Computed values

Rb4GaI5 (I4), (100) surface, 16.9 Å film by SG4 -> electron affinity (EA) 1.67 eV
Cd5S3Te2 (R3m) by PBEsol -> incompressibility 50 GPa
monoclinic La4MoSeS2Te8 (Cm) by HSE06+D3(BJ) -> calculated energy band gap 0.00 eV
rhombohedral intermetallic Ti4Rh3 (R-3), neutral Rh antisite on the Ti site (next to 7 Rh and 1 Ti), 28-atom supercell, Rh-rich conditions by r²SCAN+D3(BJ)-ATM -> formation energy E_f -1.17 eV
gittinsite (CaZrSi2O7), Ga-for-Si substitution, 1 of 6 replaced by HSE06 -> a 6.889 angstrom, b-axis length 8.785 angstrom, lattice constant c 4.727 angstrom, average nearest-neighbor distance at the 4-coordinate dopant site 1.831 angstrom, lattice volume change on a per-atom basis 2.500 %
orthorhombic intermetallic Hf3Zr2TiAg6 (Cmm2) by r2SCAN -> incompressibility 122 GPa
Hf2TiO6 (P42/mnm) by HLE17 -> calculated energy band gap 2.62 eV
SbAlTe3 (P21/m), (010) surface, 6.1 Å film by EV93 -> VBM depth below vacuum 5.02 eV
tetragonal intermetallic Y5Zn2Bi (I4/mcm), neutral vacant Y site (12-fold site), 32-atom simulation cell by HISS -> DOS near E_F (about ±0.4 eV) 0.516 states/eV per atom
triclinic RbBr2Cl (P-1), F-for-Cl substitution, 1 of 6 replaced by HISS -> calculated maximum bandgap in the neighbourhood of the Fermi energy 4.124 eV, calculated HOMO-LUMO energy gap ΔE_HL 4.124 eV
rhombohedral manganese palladium telluride (MnPdTe2) (R3m), freestanding sheet, 3L by r²SCAN+rVV10 -> DOS near E_F (about ±0.2 eV) 0.441 states/eV per atom, spin polarisation of the electronic states near the Fermi level 27.52 %, maximum local spin moment 4.118 μB
enargite-type copper selenophosphate, Te-for-Cu substitution (site 2 of 2), 1 of 12 replaced by r2SCAN -> a 7.738 angstrom, b-axis length 6.756 angstrom, lattice constant c 6.468 angstrom, lattice volume change on a per-atom basis 3.607 %
monoclinic ordered Cd0.5Zn0.5S (Cm), neutral vacant Cd site (site 2 of 2), 32-atom simulation cell by PBEsol (remark: doubtful: the moment doesn't fit the electron count, so bands are partly filled on this k-mesh) -> cell spin magnetic moment 0.822 μB, maximum local spin moment 0.129 μB
tetragonal intermetallic Zr2AgAl2(100) (P4/mbm), 13.2-Å-thick slab by HISS (remark: doubtful: the k-mesh, or the interpolation on it, may be too coarse) -> workfunction 3.87 eV
tetragonal intermetallic V3Ni2(110) (I4/mmm), 3.5-Å-thick slab by r2SCAN -> γ_surf 2.75 J/m2
ordered Sc0.6Ga0.4N, slab cut parallel to the (001) plane, ≈8-Å-thick layer, film plane {110} in the underlying cubic frame, outermost N exchanged for P by MVS -> calculated energy band gap 0.00 eV
hexagonal TlBr2I (P6_3/mmc), S-for-I substitution, 1 of 8 replaced by r2SCAN -> substitution energy E_sub 1.92 eV
orthorhombic LaBiO2Te (Fmm2) by PBEsol -> incompressibility 74 GPa
tetragonal intermetallic Nb3Ru (P4/mmm) by HISS -> DOS near E_F (about ±0.4 eV) 0.436 states/eV per atom
KNa2LaCl6 (R3), Li substituting for Na (site 1 of 2), 1 in 6 by PET-OMat-S (machine-learned potential) -> substitution energy E_sub 0.13 eV
La2Rh2Zn (C2/c), (001) surface, 11.5 Å film by PBEsol -> workfunction 3.57 eV
WFePt2 (P4/mmm), (110) surface, 7.7 Å film by HSEsol -> DOS near E_F (about ±0.2 eV) 0.474 states/eV per atom, spin polarisation of the electronic states near the Fermi level -33.05 %, maximum local spin moment 3.557 μB
tetragonal Mg3BN3 (magnesium boron nitride) (P4/mmm), neutral B interstitial, vs. pure elements, 56 atoms/cell by r2SCAN -> formation energy E_f 2.08 eV
tetragonal intermetallic Ir3PtAl4 (P4/mmm), neutral Al antisite on the Pt site, vs. pure elements, 32 atoms/cell by PBEsol -> formation energy E_f 2.18 eV
cubic intermetallic TiTaWAl (F-43m) by EAM (force field) -> Hill shear modulus 46.02 GPa, Hill Young's modulus E_H 125.6 GPa, C11 186.5 GPa, C12 137.9 GPa, C44 70.49 GPa, ν_H 0.364
tetragonal intermetallic MgScCu2 (P4/mmm), Au-for-Cu substitution, 1 of 16 replaced by r2SCAN -> a 3.201 angstrom, lattice constant c 6.405 angstrom, average nearest-neighbor distance at the 8-coordinate dopant site 2.812 angstrom, lattice volume change on a per-atom basis 0.996 %
Cd2P3I (C2/c) by PBEsol -> calculated maximum bandgap in the neighbourhood of the Fermi energy 1.028 eV, calculated HOMO-LUMO energy gap ΔE_HL 1.028 eV; vs experiment: band gap 1.74 eV (powder)
manganese aluminum boride MAB phase by optPBE-vdW -> DOS near E_F (about ±0.4 eV) 0.581 states/eV per atom, spin polarisation of the electronic states near the Fermi level 10.33 %, maximum local spin moment 0.286 μB; vs experiment: ordered moment 0.71 μB (for Mn, at 1.6 K, by neutron diffraction)
Zr2MoB6 (P6/mmm) by SevenNet-0 (machine-learned potential) -> Hill shear modulus 97.65 GPa, Hill Young's modulus E_H 259.3 GPa, C11 419.6 GPa, C12 194.5 GPa, C13 188.2 GPa, C33 308.1 GPa
orthorhombic tantalum aluminum boride (TaAlB) (Cmcm), (001)-oriented surface, 6.2-Å-thick slab by r²SCAN+SOC -> workfunction 4.22 eV
tetragonal intermetallic Mn4FeNi5 (P4/mmm) by PBEsol -> transverse acoustic velocity v_T in polycrystalline form 2.634 km/s, θ_D from elastic constants 389.2 K
Ta4Nb3C7 (R-3m) by MACE-MPA-0 (machine-learned potential) -> Hill shear modulus 200.6 GPa, Hill Young's modulus E_H 508.2 GPa, C11 619.1 GPa, C12 217.1 GPa, C13 252.5 GPa, C33 582.8 GPa